HoAgTe2 [P-421m] | r2SCAN+rVV10 and r2SCAN | wavenumber of the most intense Raman band: 130 cm-1 | integrated intensity of the strongest Raman line as a percentage of the total: 50 | Raman efficiency dS/dΩ of the most intense line: 2700 ×10⁻⁹ per cm per sr | Raman scattering efficiency dS/dΩ summed over all modes: 5500 ×10⁻⁹ per cm per sr | ⟨ε_∞⟩: 9.92
PtScTaO6 [P42nm] | hybrid DFT (HSE06) | high-frequency dielectric constant ε_∞: 5.38 | real part of the refractive index: 2.32 | birefringence: 0.164 | reflectance R (hν < E_g): 0.158 | electronic polarizability: 14.8 Å³ per formula unit
CsCl-type CsBr [Pm-3m], at 300 K | r2SCAN+rVV10 | cubic force at classical thermal amplitudes (% of harmonic): 28 | four-phonon scattering as a percentage of all scattering of heat-carrying phonons: 30 | Wigner coherence term as a percentage of total κ_L: 3
KLaTiO4 [P4/nmm] | DFT (r2SCAN) | position of the strongest infrared absorption band: 307 cm-1 | absolute infrared intensity of the most intense band: 2817 km/mol | total infrared absorption intensity: 7385 km/mol | highest polar longitudinal optical phonon frequency: 887 cm-1
double perovskite NaLa2TaO6, CB electrons | r2SCAN + SOC | peak relaxation-time-normalized power factor at 300 K: 8.9 ×10¹⁰ W/(m K² s) | peak relaxation-time-normalized power factor at 600 K: 13 ×10¹⁰ W/(m K² s) | peak relaxation-time-normalized power factor at 900 K: 12 ×10¹⁰ W/(m K² s)
BaPb [Cmcm] | r2SCAN + SOC (remark: The undoped crystal's own electrons and holes change the coefficient by 10 μV/K or more up to 10²¹ per cm³ at 300 K, up to 10²¹ at 600 K and up to 10²¹ at 900 K, and the second set's often at heavier doping and lower temperature too. Those values, of which some even have their sign reversed, hang on the overlap, and on giving electrons and holes the same relaxation time. r2SCAN can close a real gap. HSE06 gives these bands no gap) | intrinsic thermopower at 300 K with a scattering rate proportional to the density of states: 5 uV/K | intrinsic thermopower at 600 K with a scattering rate proportional to the density of states: 18 uV/K | intrinsic thermopower at 900 K with a scattering rate proportional to the density of states: 28 uV/K
RuTeSe [P213] | DFT (r2SCAN) | mass-specific isochoric heat capacity at 298 K: 0.227 kJ/(kg K)
KNH2 [P21/m] | r2SCAN+rVV10 (remark: without LO-TO splitting) | highest phonon wavenumber at q = 0 (without LO–TO splitting): 3434 cm-1; vs expt.: highest zone-centre phonon = 3253 cm⁻¹ (powder, 295 K, ATR FT-IR)
orthorhombic Ba2In2O5 | DFT (r2SCAN) | percentage lattice strain Δa/a at 1% volume dilatation: 0.26 | relative change in lattice constant b (%) for a volume expansion of 1%: 0.37 | axial strain ε_c (%) at a volume strain of 1%: 0.37
β-K2SO4-type Ba2SiO4 | DFT (r2SCAN) | mass-specific isochoric heat capacity at 298 K: 0.364 kJ/(kg K)
MnNb3S6 [P6322, No. 182] | DFT (r2SCAN) | percentage lattice strain Δa/a at 1% volume dilatation: 0.21 | axial strain ε_c (%) at a volume strain of 1%: 0.59
Mg2ZnF6 [Pnnm, No. 58], CB electrons | r2SCAN + SOC | thermoelectric power (TEP) at 600 K with doping of 1e+18 per cubic centimetre: -508 uV/K | thermoelectric power (TEP) at 600 K with doping of 1e+19 per cubic centimetre: -312 uV/K | thermoelectric power (TEP) at 600 K with doping of 1e+20 per cubic centimetre: -134 uV/K
Cs3Ir2H9 [P63/mmc, No. 194] | DFT (r2SCAN) | r.m.s. amplitude of thermal vibration of Cs along the c-axis at T = 298 K: 0.181 Å | rms thermal displacement of Cs atoms normal to the c axis at 298 K: 0.162 Å | r.m.s. amplitude of thermal vibration of Ir along the c-axis at T = 298 K: 0.135 Å | rms thermal displacement of Ir atoms normal to the c axis at 298 K: 0.137 Å | r.m.s. amplitude of thermal vibration of H along the c-axis at T = 298 K: 0.196 Å | rms thermal displacement of H atoms normal to the c axis at 298 K: 0.206 Å
CaRhF5 [C2/c, No. 15] | DFT (r2SCAN) | calculated energy band gap: 1.3 eV
ScIn2CrS6 [R3, No. 146] | r2SCAN and PBEsol+U | static relative permittivity: 21
HgIn2Se4 [I-4, No. 82] | r2SCAN + SOC (remark: The undoped crystal's own electrons and holes change the coefficient by 10 μV/K or more up to 10¹⁸ per cm³ at 900 K, and the second set's often at heavier doping and lower temperature too. Those values hang on the gap, and on giving electrons and holes the same relaxation time. r2SCAN usually makes a gap too narrow. HSE06 gives these bands a gap of 1.33 eV) | intrinsic conductivity normalised by the relaxation time τ at 600 K: 0.00041 ×10¹⁸ per Ω m s | intrinsic conductivity normalised by the relaxation time τ at 900 K: 0.017 ×10¹⁸ per Ω m s
MgInRhO4 [P4122, No. 91] | DFT (r2SCAN) | r.m.s. amplitude of thermal vibration of Mg along the c-axis at T = 298 K: 0.074 Å | rms thermal displacement of Mg atoms normal to the c axis at 298 K: 0.073 Å | r.m.s. amplitude of thermal vibration of In along the c-axis at T = 298 K: 0.069 Å | rms thermal displacement of In atoms normal to the c axis at 298 K: 0.068 Å | r.m.s. amplitude of thermal vibration of Rh along the c-axis at T = 298 K: 0.056 Å | rms thermal displacement of Rh atoms normal to the c axis at 298 K: 0.056 Å
tugtupite (Na4BeAlSi4O12Cl) | DFT (r2SCAN) (remark: signs depend on the cell's orientation) | Pockels tensor component r63 (electronic part): -0.30 pm/V | Pockels tensor component r41 (electronic part): -0.30 pm/V | Pockels tensor component r13 (electronic part): -0.04 pm/V | Pockels tensor component r51 (electronic part): -0.04 pm/V
Zn3BeSe4 [P-43m, No. 215] | DFT (r2SCAN) | highest polar longitudinal optical phonon frequency: 469 cm-1
Zn5Al2S8 [I-4m2, No. 119] | DFT (r2SCAN) | frequency of the highest phonon mode: 501 cm-1 | highest zone-center longitudinal optical phonon frequency: 501 cm-1 | phonon band centre: 237 cm-1 | Debye temp. (from avg. phonon frequency): 455 K | max. phononic bandgap width: 32 cm-1 | zero-point vibrational energy: 44.1 meV/atom
SrAg2F8 [I422, No. 97] | r2SCAN + SOC | intrinsic σ/τ along the a axis at 900 K: 6.1e-05 ×10¹⁸ per Ω m s | c-axis electrical conductivity per relaxation time σ/τ of the undoped material at 900 K: 3.5e-05 ×10¹⁸ per Ω m s
LaSnSbO6 [P312, No. 149] | DFT (r2SCAN) | mass-specific isochoric heat capacity at 298 K: 0.359 kJ/(kg K)
TeO3 [Pnna, No. 52], holes | HSE06 + SOC | thermoelectric power (TEP) at 300 K with doping of 1e+18 per cubic centimetre: 652 uV/K | thermoelectric power (TEP) at 300 K with doping of 1e+19 per cubic centimetre: 454 uV/K | thermoelectric power (TEP) at 300 K with doping of 1e+20 per cubic centimetre: 261 uV/K | thermoelectric power (TEP) at 300 K with doping of 1e+21 per cubic centimetre: 105 uV/K
scheelite-type KIO4, holes | HSE06 + SOC (remark: The holes are so heavy that they may hop rather than move in bands, which the calculation assumes) | thermoelectric power (TEP) at 900 K with doping of 1e+18 per cubic centimetre: 938 uV/K | thermoelectric power (TEP) at 900 K with doping of 1e+19 per cubic centimetre: 740 uV/K | thermoelectric power (TEP) at 900 K with doping of 1e+20 per cubic centimetre: 541 uV/K | thermoelectric power (TEP) at 900 K with doping of 1e+21 per cubic centimetre: 343 uV/K